{"formula": "BiAgSrBa", "sg": "No. 216", "case": "+4.5% biaxial strain in the (111) plane", "xc": "DFT-HSE06", "computed E_g (direct) [eV]": 0.446, "strain-induced change in total energy [meV per atom]": 23.02, "average in-plane stress (tensile positive) [GPa]": 2.166}
{"formula": "MoSSe", "sg": "Cm", "case": "+2.25% biaxial strain in the (100) plane, other dimensions held", "xc": "HISS+SOC", "computed E_g (direct) [eV]": 1.548}
{"formula": "BiSrBaSbO6", "sg": "No. 8", "xc": "DFT-PBEsol", "computed E_g (direct) [eV]": 2.681}
{"formula": "ZrSiO4", "sg": "No. 186", "xc": "DD-RSH-CAM", "computed E_g (direct) [eV]": 9.313}
{"formula": "SnRhV", "sg": "No. 216", "xc": "N12-SX", "computed E_g (direct) [eV]": 1.694}
{"formula": "cubic GaN", "case": "-1.5% uniaxial strain along [111]", "xc": "DFT-HSE06", "computed E_g (direct) [eV]": 2.993, "lab value": "unstrained GaN (cubic, F-43m): band gap = 3.3 eV"}
{"formula": "Ag3SO4F", "sg": "No. 215", "case": "at 16 GPa", "xc": "PBEsol+D3(BJ)", "computed E_g (direct) [eV]": 1.804}
{"formula": "2H-MoTe2", "case": "+2% biaxial strain in the (0001) plane", "xc": "rev-vdW-DF2", "computed E_g (direct) [eV]": 0.883, "lab value": "unstrained MoTe2 (P63/mmc): smallest direct gap = 1.06 eV (spectroscopic ellipsometry)"}
{"formula": "Ge3SiO8", "sg": "Cmmm", "xc": "DD-RSH-CAM", "computed E_g (direct) [eV]": 6.280}
{"formula": "Rb2YScSe4", "sg": "P2/m", "xc": "evGW@r2SCAN", "computed E_g (direct) [eV]": 3.818}
{"formula": "thortveitite (Sc2Si2O7)", "sg": "No. 12", "case": "at 3 GPa", "xc": "DD-RSH-CAM", "computed E_g (direct) [eV]": 8.787}
{"formula": "TiSn2S2Se4", "sg": "No. 164", "case": "+3% biaxial strain in the (0001) plane, other dimensions held", "xc": "CAM-B3LYP", "computed E_g (direct) [eV]": 3.558}
{"formula": "Mg2Cd2STe3", "sg": "Cm", "case": "-3.6% biaxial strain in the (001) plane", "xc": "DFT-r2SCAN", "computed E_g (direct) [eV]": 1.640}
{"formula": "FrNS3", "sg": "No. 160", "xc": "DFT-HSE06", "remark": "doubtful: the cell may not be fully relaxed", "computed E_g (direct) [eV]": 0.964}
{"formula": "KSbF6", "sg": "Fm-3m", "xc": "DFT-r2SCAN", "computed E_g (direct) [eV]": 6.451}
{"formula": "CdThF6", "sg": "Fm-3m", "xc": "HISS", "computed E_g (direct) [eV]": 9.212, "reciprocal of the direction-averaged inverse hole effective mass [m_0]": 0.913, "Hill shear modulus [GPa]": 20.66, "VRH Young's modulus [GPa]": 56.08, "elastic stiffness constant C11 [GPa]": 150.4, "elastic stiffness constant C12 [GPa]": 23.07}
{"formula": "wurtzite AlN", "sg": "No. 186", "xc": "MGGAC", "computed E_g (direct) [eV]": 5.455, "lab value": "band gap = 6.2 eV (adamantine, 300 K)"}
{"formula": "perovskite LuLaO3", "case": "+1% uniaxial strain along [100]", "xc": "DFT-HSE06", "computed E_g (direct) [eV]": 6.356, "lab value": "unstrained LuLaO3 (perovskite, Pnma): optical gap = 5.6 eV"}
{"formula": "ZnMgO2", "sg": "No. 129", "case": "-3% biaxial strain in the (001) plane, other dimensions held", "xc": "DD-RSH-CAM", "computed E_g (direct) [eV]": 6.659, "lab value": "ZnMgO2 (alloy, P63mc): band gap = 4.5 eV (film)"}
{"formula": "SrBaO4", "sg": "No. 65", "xc": "DFT-HSE06", "computed E_g (direct) [eV]": 4.228}
{"formula": "NbNO", "sg": "No. 109", "xc": "DFT-HSE06", "computed E_g (direct) [eV]": 2.487, "lab value": "NbNO (P21/c): band gap = 2.1 eV (film)"}
{"formula": "Zn2CdMgS4", "sg": "No. 160", "case": "-2.4% uniaxial strain along [11-20]", "xc": "DFT-HSE06", "computed E_g (direct) [eV]": 2.716}
{"formula": "Zn4SSe2Te", "sg": "No. 25", "xc": "HISS", "computed E_g (direct) [eV]": 2.478}
{"formula": "Sc2AlN3", "sg": "Immm", "case": "at 2.5 GPa", "xc": "evGW@r2SCAN", "computed E_g (direct) [eV]": 3.223}